At the DFT-r2SCAN level, Hg4SeTe3 (Cm) shows a ρ of 7.691 g/cc, a mean NN distance of 2.772 Å, a length of lattice vector a of 16.98 Å, a b-axis lattice constant of 4.589 Å, a unit cell dimension c of 7.915 Å and a conventional-cell β of 117.8 °. At the DFT-r2SCAN level, Sn8Ge4PbSi3 (P3m1) shows a ρ of 5.434 g/cc, a mean NN distance of 2.599 Å, a length of lattice vector a of 8.650 Å, a unit cell dimension c of 7.223 Å, an average distance between Si and its 4 nearest neighbours of 2.555 Å and an average distance between Pb and its 4 nearest neighbours of 2.824 Å. According to DFT-PBEsol, ordered In0.5Ga0.25Al0.25As (Pmm2, #25) has a ρ of 5.122 g/cc, a mean NN distance of 2.511 Å, a length of lattice vector a of 4.160 Å, a b-axis lattice constant of 8.310 Å, a unit cell dimension c of 5.870 Å and an average distance between As and its 4 nearest neighbours of 2.547 Å. According to DFT-PBEsol, ordered BaAg2Hf0.5Zr0.5O4 (P-1, #2) has a ρ of 6.468 g/cc, a mean NN distance of 2.102 Å, a length of lattice vector a of 6.476 Å, a b-axis lattice constant of 6.835 Å, a unit cell dimension c of 7.534 Å and an average distance between Hf and its 6 nearest neighbours of 2.109 Å. According to DFT-PBEsol, ordered Sn0.25Ge0.25Si0.5O2 (Immm, #71) has a ρ of 5.583 g/cc, a mean NN distance of 1.826 Å, a length of lattice vector a of 5.751 Å, a b-axis lattice constant of 6.153 Å, a unit cell dimension c of 6.313 Å and an average distance between Ge and its 6 nearest neighbours of 1.913 Å. At the PBE+D3(BJ) level, ordered Al0.5In1.5SbBi (Fmm2, #42) shows a ρ of 7.769 g/cc, a mean NN distance of 2.926 Å, a length of lattice vector a of 9.540 Å, a b-axis lattice constant of 9.572 Å, a unit cell dimension c of 9.671 Å and an average distance between In and its 12 nearest neighbours of 3.416 Å. At the DFT-r2SCAN level, Sn3SiO8 (P2) shows a ρ of 6.609 g/cc, a mean NN distance of 1.895 Å, a length of lattice vector a of 4.574 Å, a b-axis lattice constant of 5.577 Å, a unit cell dimension c of 5.048 Å and a conventional-cell β of 91.77 °. According to DFT-PBEsol, ZrTi2Si3O12 (P1, #1) has a ρ of 2.621 g/cc, a mean NN distance of 1.682 Å, a length of lattice vector a of 5.417 Å, a b-axis lattice constant of 5.855 Å, a unit cell dimension c of 9.267 Å and an average distance between Ti and its 4 nearest neighbours of 1.805 Å. According to DFT-PBEsol, InAsSb2Se2Te4 (Imm2, #44) has a ρ of 6.671 g/cc, a mean NN distance of 2.918 Å, a length of lattice vector a of 4.100 Å, a b-axis lattice constant of 6.087 Å, a unit cell dimension c of 21.97 Å and an average distance between In and its 6 nearest neighbours of 3.012 Å. According to DFT-PBEsol, ordered Sn0.25Si0.25Ge0.5 (P3m1, #156) has a ρ of 4.895 g/cc, a mean NN distance of 2.469 Å, a length of lattice vector a of 4.101 Å, a unit cell dimension c of 6.802 Å, an average distance between Si and its 4 nearest neighbours of 2.462 Å and an average distance between Ge and its 4 nearest neighbours of 2.527 Å. According to DFT (LDA), BaGe3 (P6_3/mmc, #194) (remark: doubtful: the k-mesh, or the interpolation on it, may be too coarse) has a ρ of 6.131 g/cc, a mean NN distance of 2.760 Å, a length of lattice vector a of 6.652 Å, a unit cell dimension c of 5.021 Å and an average distance between Ge and its 10 nearest neighbours of 3.038 Å. Experiment gives it a = 6.829, c = 5.03 Å (293 K, powder XRD). At the DFT-r2SCAN level, MgCd2Hg3S6 (Cm, #8) shows a ρ of 5.725 g/cc, a mean NN distance of 2.513 Å, a length of lattice vector a of 7.193 Å, a b-axis lattice constant of 12.46 Å, a unit cell dimension c of 7.164 Å and a conventional-cell β of 109.5 °. At the DFT-PBE level, Na4Ta3SbO12 (P-1, #2) shows a ρ of 6.540 g/cc, a mean NN distance of 2.080 Å, a length of lattice vector a of 5.513 Å, a b-axis lattice constant of 5.572 Å, a unit cell dimension c of 7.839 Å and an average distance between Ta and its 6 nearest neighbours of 1.996 Å. At the PBE+D3(BJ) level, Sb2Se2S (Pnma, #62) shows a ρ of 5.636 g/cc, a mean NN distance of 2.634 Å, a length of lattice vector a of 11.55 Å, a b-axis lattice constant of 3.944 Å, a unit cell dimension c of 11.21 Å and a mean Se NN distance of 2.674 Å. In experiments on Sb2Se2S (Pnma), a = 11.69, b = 3.936, c = 11.533 Å (300 K, powder XRD, on the paper's own axes). At the DFT (LDA) level, ordered Al0.125In0.125Ga0.75P0.25As0.75 (Cm, #8) shows a ρ of 5.017 g/cc, a mean NN distance of 2.402 Å, a length of lattice vector a of 13.77 Å, a b-axis lattice constant of 7.934 Å, a unit cell dimension c of 7.950 Å and a conventional-cell β of 125.2 °. At the PBE+D3(BJ) level, Nb2SnWS4Se4 (Pmm2) shows a ρ of 6.295 g/cc, a mean NN distance of 2.522 Å, a length of lattice vector a of 3.407 Å, a b-axis lattice constant of 12.14 Å, a unit cell dimension c of 5.948 Å and an average distance between W and its 6 nearest neighbours of 2.555 Å.